First-principles data

Calculations on AsB3InPSb2 (#1) with HSE06 hybrid DFT yield a m_h* (harmonic average over directions) of 0.202 m_e and a ΔH_mix relative to InB3P2Sb2 (C2) and InB3As2Sb2 (C2) of 0.985 meV atom⁻¹.
Calculations on Li2S (#62) with DFT (PBEsol) (remark: without LO-TO splitting) yield a top zone-centre optical mode of 471 cm^-1. When Li2S (Fm-3m) is measured, the highest zone-centre phonon is 373 cm⁻¹ (powder, Raman spectroscopy).
With GFN1-xTB (tight binding), we obtain for GeSi3 (P2/m) an atomic volume of 22.6 A^3/atom.
Calculations on NbMo2Si6 (C222) with PET-OMat-S (machine-learned potential) yield a ΔE_f of -0.48 eV/atom.
Calculations on Ag2Se4SiZn (#31) with r2SCAN meta-GGA yield a m_e* of 0.14 m_e.
Calculations on YScO2S (P4mm) with HSE06 hybrid DFT yield a theoretical E_g^dir of 4.497 eV.
With MACE-MPA-0 (machine-learned potential), we obtain for PbCdSn2Te4 (P2/m) an atomic volume of 32.5 A^3/atom.
Calculations on F6In2MoNa (#225) with MVS yield a largest atomic spin magnetic moment of 2.588 μB.